Calculations on Cd4Sn2SeTe5 (P3m1) with MACE-MPA-0 (machine-learned potential) (remark: without LO-TO splitting) yield a highest zone-center phonon frequency of 126 cm-1.
Calculations on GaAlBi₂ScN₅ (Cm) (keeping the ScIn₂AlGaN₅ lattice) with DFT-r2SCAN yield a density of states within about 0.2 eV of the Fermi level of 0.078 states/eV per atom.
Calculations on Fe₅ZrSc₄ (P4/mmm) (under 4 GPa pressure) with MS-PBEl (remark: doubtful) yield a spin polarisation near the Fermi level of -60.76 %.
Calculations on C₁₂H₈N₂O₄ (P1̄) (under 2 GPa pressure) with r²SCAN+D3(BJ) yield a volume of 8.4 Å³/atom. In experiments on C12H8N2O4 (P-1) at ambient pressure, the volume is 9.78 Å³/atom (298 K, diffraction).